Calculated properties

PBE gives the (101) surface of bct In (film thickness 16.2 Å) (remark: doubtful) a density of states within about 0.2 eV of the Fermi energy of 0.498 states/eV per atom.
PBE gives a slab cut parallel to the (0001) plane of Ag (~14 Å thick, outermost Ag replaced by Rh) a density of states within about 0.2 eV of the Fermi energy of 1.027 states/eV per atom and a spin polarization P close to the Fermi level of -47.79 %.
r²SCAN+D3(BJ)-ATM+SOC predicts that the (110) surface of Mo (film thickness 6.7 Å) has a density of states within about 0.2 eV of the Fermi energy of 0.901 states/eV per atom.
PBEsol gives the (10-10) surface of hexagonal MgCo2 [P63/mmc, hexagonal] (film thickness 8.2 Å) a density of states within about 0.2 eV of the Fermi energy of 1.009 states/eV per atom, a spin polarization P close to the Fermi level of -53.10 % and a maximum site-projected spin moment of 1.605 Bohr magnetons.
PBE gives the (11-20) surface of VNbN2 [P3m1] (6.2 Å film) (remark: doubtful) a density of states within about 0.2 eV of the Fermi energy of 0.393 states/eV per atom.
PBE+D3(BJ) predicts that Sr2CuO2I2 [I4/mmm] has a density of states within about 0.2 eV of the Fermi energy of 0.151 states/eV per atom.
PBE predicts that monoclinic CoNiB2 [C2/m, monoclinic] has a density of states within about 0.2 eV of the Fermi energy of 0.481 states/eV per atom.
r2SCAN predicts that the (10-11) surface of 3R-CaSi2 (film thickness 12.9 Å) has a density of states within about 0.2 eV of the Fermi energy of 0.392 states/eV per atom.
PW91 predicts that a (100) film of Fe2Co5 (about 8 Å thick ({310} on the underlying cubic axes), with Ru for the outermost Fe) has a density of states within about 0.2 eV of the Fermi energy of 1.446 states/eV per atom, a spin polarization P close to the Fermi level of -39.68 % and a maximum site-projected spin moment of 2.570 Bohr magnetons.
PBEsol predicts that fluorite-type PtSn2 has a density of states within about 0.2 eV of the Fermi energy of 0.355 states/eV per atom and a ⟨v_F⟩ of 8.788 10⁵ m/s.
PBEsol gives orthorhombic TaWO4 [Cmmm, orthorhombic] (remark: doubtful) a density of states within about 0.2 eV of the Fermi energy of 0.424 states/eV per atom.
PBEsol predicts that the (010) surface of InAlBi2 [Amm2] (6.0 Å film) (remark: doubtful) has a density of states within about 0.2 eV of the Fermi energy of 0.459 states/eV per atom.
PBE predicts that tetragonal Hf2MnCo [P4/mmm, tetragonal] has a density of states within about 0.2 eV of the Fermi energy of 0.575 states/eV per atom and a ⟨v_F⟩ of 2.766 10⁵ m/s.
LDA gives the (10-11) surface of NiAl4 [R-3m] (9.8 Å film) a density of states within about 0.2 eV of the Fermi energy of 0.455 states/eV per atom.
Experimentally, Ni3Fe (Pm-3m) has an ordered moment of 2.75 μB (for Fe, neutron diffraction). PBE predicts that Ni3Fe [Pmmn] has a density of states within about 0.2 eV of the Fermi energy of 0.891 states/eV per atom, a spin polarization P close to the Fermi level of -62.78 % and a maximum site-projected spin moment of 2.816 Bohr magnetons.
LDA gives the (101) surface of tetragonal Mg2Ni [I4/mcm, tetragonal] (film thickness 4.0 Å) (remark: doubtful) a density of states within about 0.2 eV of the Fermi energy of 0.512 states/eV per atom.
r2SCAN predicts that the (010) surface of orthorhombic PtNiSi2 [Pmc21, orthorhombic] (film thickness 5.7 Å) has a density of states within about 0.2 eV of the Fermi energy of 0.573 states/eV per atom.
PBE gives the (10-10) surface of trigonal Hf2NbN3 [P-3m1, trigonal] (film thickness 5.5 Å) a density of states within about 0.2 eV of the Fermi energy of 0.676 states/eV per atom.
PBEsol gives the (001) surface of rock-salt YBi [Fm-3m] (18.7 Å film) a density of states within about 0.2 eV of the Fermi energy of 0.133 states/eV per atom.
optB88-vdW predicts that the (10-10) surface of trigonal Ti2HfCN2 [P-3m1, trigonal] (film thickness 5.4 Å) has a density of states within about 0.2 eV of the Fermi energy of 0.549 states/eV per atom.
PBE predicts that the (110) surface of C49 HfSi2 [Cmcm, orthorhombic] (film thickness 7.1 Å) has a density of states within about 0.2 eV of the Fermi energy of 0.428 states/eV per atom.
rev-vdW-DF2 predicts that the (110) surface of cubic TaTi [Pm-3m, cubic] (film thickness 11.6 Å) has a density of states within about 0.2 eV of the Fermi energy of 1.821 states/eV per atom.
PBEsol predicts that a slab cut parallel to the (111) plane of MgAg3 (~7 Å thick, outermost Mg replaced by Pb) (remark: doubtful) has a density of states within about 0.2 eV of the Fermi energy of 0.348 states/eV per atom.
PBE gives the (001) surface of Ti4NbN5 [Immm] (22.8 Å film) a density of states within about 0.2 eV of the Fermi energy of 0.457 states/eV per atom.
RPBE gives the (11-20) surface of rhombohedral BaZrO2 [R3m, rhombohedral] (film thickness 7.5 Å) a density of states within about 0.2 eV of the Fermi energy of 0.666 states/eV per atom.
PBEsol predicts that the (001) surface of Co [Fm-3m] (19.4 Å film) has a density of states within about 0.2 eV of the Fermi energy of 1.183 states/eV per atom, a spin polarization P close to the Fermi level of -74.70 % and a maximum site-projected spin moment of 1.858 Bohr magnetons.
PBEsol predicts that the (001) surface of RuO2 [P42/mnm] (10.8 Å film) has a density of states within about 0.2 eV of the Fermi energy of 0.434 states/eV per atom.
PBE gives the (10-10) surface of trigonal PtZnSn2 [P-3m1, trigonal] (film thickness 15.2 Å) a density of states within about 0.2 eV of the Fermi energy of 0.424 states/eV per atom.
PBE predicts that a (010) film of NbWMo (about 9 Å thick (on the ordered crystal's own axes), with Co for the outermost Mo) has a density of states within about 0.2 eV of the Fermi energy of 1.044 states/eV per atom, a spin polarization P close to the Fermi level of -1.55 % and a maximum site-projected spin moment of 0.899 Bohr magnetons.
r2SCAN gives the (100) surface of orthorhombic TaW [Cmmm, orthorhombic] (film thickness 8.0 Å) a density of states within about 0.2 eV of the Fermi energy of 0.991 states/eV per atom.
PBEsol gives the (100) surface of IrPtO4 [P-421m] (4.6 Å film) a density of states within about 0.2 eV of the Fermi energy of 0.783 states/eV per atom.
LDA predicts that the (110) surface of cubic Ta [Im-3m, cubic] (film thickness 20.9 Å) has a density of states within about 0.2 eV of the Fermi energy of 1.304 states/eV per atom.